First-principles data

crystal  space group  system  experimental value  method  result
ThNF  R-3m  (10-10) surface, 6.9 Å film  bulk ThNF (R-3m): band gap = 3.0 eV (approximate experimental value)  TASK  calculated band gap Eg 2.9 eV
Ag7Cu3  P4mm  -  -  EAM (force field)  wavenumber of the lowest-lying optical phonon at the Brillouin zone centre (negative if imaginary) 38.99 cm-1
Ta2WMoO11  R3m  -  -  DSH  calculated largest spacing between adjacent energy levels near the Fermi level 5.548 eV; calculated energy of the lowest unoccupied state relative to the highest occupied state 5.548 eV
YIr2GaSi(100) slab  P4/nmm  6.1 Å slab  -  HSE12s  calculated band gap Eg 0.0 eV
Hf6AlN(11-20) slab  R-3  12.4 Å slab  -  mBEEF  DOS near EF (about ±0.2 eV) 0.874 states/eV per atom
B2PSb  R3m  (11-20) surface, 8.6 Å film  -  rev-vdW-DF2  ionization potential (IP) 5.2 eV
V8Co  I4/mmm  (110) surface, 12.3 Å film  -  r²SCAN  mean NN distance 2.487 Å; separation of the film's two opposite outermost atomic planes 10.18 Å; shortest nearest-neighbor distance 2.442 Å
Co2PtNi3Al6  -  (100)-cut slab, ~12 Å thick ({102} of the parent tetragonal lattice)  -  r²SCAN  magnetic moment 0.2 μB per atom